First-principles data

Crystal, Symmetry, Case, Theory, Remark, Static permittivity, observed
gallium(III) sulfide (Ga2S3), "R-3, No. 148", -, GGA-PBEsol, doubtful, 27.9, "Ga2S3 (γ, F-43m): static permittivity = 7.5 (298 K, infrared reflectivity)"
Y2ScCu3O6, C2/m, -, GGA-PBEsol, doubtful: it relaxed to a cell whose proportions differ from the given one's by over 8%, 12.1, -
cesium potassium rhodium chloride (Cs2KRhCl6), "Fm-3m, No. 225", -, GGA-PBEsol, -, 7.7, -
ordered Mg0.25Zn0.75S, "Pm, No. 6", -, r²SCAN, -, 8.0, -
Cs2Ac2Se3S, Pm, -, GGA-PBEsol, -, 12.2, -
cesium arsenate (Cs3AsO4), "P6_3, No. 173", in the Tl3AsO4 lattice, GGA-PBEsol, -, 6.6, -
Rb2NaRhBr6, P-3m1, -, GGA-PBEsol, -, 6.9, -
ordered Mg0.875Hg0.125O, "Cmmm, No. 65", -, GGA-PBEsol, -, 15.9, -
barium lutetium fluoride (BaLuF5), "P4/mmm, No. 123", -, r²SCAN, -, 11.9, -
BrF3PdRbTl, "Pm, No. 6", -1% equibiaxial strain in (001), GGA-PBEsol, -, 11.1, -
magnesium aluminum zirconium oxide (MgAl2ZrO6), "P-3m1, No. 164", -, GGA-PBEsol, -, 14.1, -
Y2ScInN4, Cmmm, -2.4% biaxial strain in the (001) plane, GGA-PBEsol, doubtful, 84.0, -
RbKLi2Se2, P4mm, "+3% biaxial strain in the (110) plane, other dimensions held", LDA, -, 9.1, -
Mg3STe2, "Cc, No. 9", under 1.5 GPa, GGA-PBEsol, -, 7.7, -
sodium hexachlorostannate(IV) (Na2SnCl6), "P-31m, No. 162", -, GGA-PBEsol, -, 7.1, -
CdGeK2S4, "C2, No. 5", -, GGA-PBEsol, -, 11.1, -
sodium lithium cadmium oxide (NaLiCdO2), "P3m1, No. 156", -, r2SCAN+D4, -, 9.7, -
ilmenite-type zinc metastannate, "R-3, No. 148", "(0001) biaxial strain, ε∥ = +3%, ε⊥ = 0", GGA-PBEsol, doubtful, 19.6, -
AgCsLi2S4Sn2, "Cm, No. 8", -, GGA-PBEsol, -, 11.3, -
Ruddlesden–Popper O7Sr3Ti2, -, "+1.5% shear, axes [100] and [001]", r²SCAN, -, 126.8, "unstrained O7Sr3Ti2 (I4/mmm): static permittivity = 58 (ceramic, microwave frequency)"
cesium yttrium indium bromide (CsYIn2Br6), "R3, No. 146", -, r²SCAN, -, 12.6, -
strontium magnesium hydride (SrMg2H6), "P4/mmm, No. 123", under 8 GPa, N12, -, 8.5, -
calcium nickel fluoride (CaNiF6), "R-3, No. 148", -, GGA-PBEsol, -, 6.1, -
SnPbTi2O6, I4mm, -, r²SCAN, doubtful: two programs disagree under PBEsol, 37.9, -
Cl4F2GeRb2, "I4/mmm, No. 139", -, GGA-PBEsol, -, 7.3, -
Au2Se2SiTe2Zn, "C2, No. 5", -, GGA-PBEsol, -, 14.5, -
IK2N3, "P4/mbm, No. 127", -, GGA-PBEsol, -, 6.9, -
titanium iridium rhodium antimonide (Ti4Ir3RhSb4), "P-43m, No. 215", -, GGA-PBEsol, doubtful, 26.1, -
CaFe2O4-type strontium indate, -, uniaxial [001] strain of +1.2%, GGA-PBEsol, -, 14.6, "unstrained SrIn2O4 (Pnma): static permittivity = 12.3 (polycrystal, 96.5% dense, microwave dielectric measurement)"
scheelite-type yttrium orthovanadate, -, "(100) biaxial strain, ε∥ = -3%, ε⊥ = 0", r²SCAN, -, 14.8, "unstrained YVO4 (I41/amd): static permittivity = 11.03 (polycrystal, microwave TE01δ resonator)"
ordered Mg0.4Cd0.6Te, "I-4m2, No. 119", uniaxial [100] strain of +2.4%, GGA-PBEsol, doubtful, 10.1, -
O5SSrTa2, "Cm, No. 8", -, GGA-PBEsol, -, 18.8, -